Computed values

1. YCuP<sub>2</sub>S<sub>6</sub> in #163: HSE06+D3(BJ) calculated E<sub>g</sub> (direct) 2.538 eV
2. rhombohedral yttrium oxyfluoride: GW (G0W0 from PBE) calculated E<sub>g</sub> (direct) 6.932 eV; vs measured: band gap 7.2 eV (powder)
3. Rb<sub>2</sub>Hg<sub>3</sub>Sn<sub>2</sub>S<sub>8</sub> in #2: DFT-HSE06 (remark: doubtful: it relaxed to a cell whose proportions differ from the given one's by over 8%) calculated E<sub>g</sub> (direct) 2.848 eV
4. BaCu<sub>2</sub>O<sub>2</sub> in #141, ε_[100] = +2%, uniaxial: DFT-HSE06 calculated E<sub>g</sub> (direct) 2.591 eV
5. Hf<sub>2</sub>TiSe<sub>6</sub> in #12, uniaxial [010] strain of +1%, laterally clamped: HSE06+D3 calculated E<sub>g</sub> (direct) 0.774 eV, energy difference ΔE with respect to the unstrained lattice 0.823 meV atom⁻¹, σ (uniaxial, tension positive) 1.194 GPa
6. Cs<sub>2</sub>BaSn<sub>2</sub>Te<sub>4</sub> in #12: DFT-HSE06 calculated E<sub>g</sub> (direct) 1.163 eV
7. potassium tetratitanate (K<sub>2</sub>Ti<sub>4</sub>O<sub>9</sub>) in #12, ε_[010] = -1.2%, uniaxial: DD-RSH-CAM calculated E<sub>g</sub> (direct) 6.745 eV; vs measured: unstrained K2Ti4O9 (C2/m): band gap 3.54 eV (optical absorption edge)
8. C2H9N4Te4P in Cc: rVV10 calculated E<sub>g</sub> (direct) 0.901 eV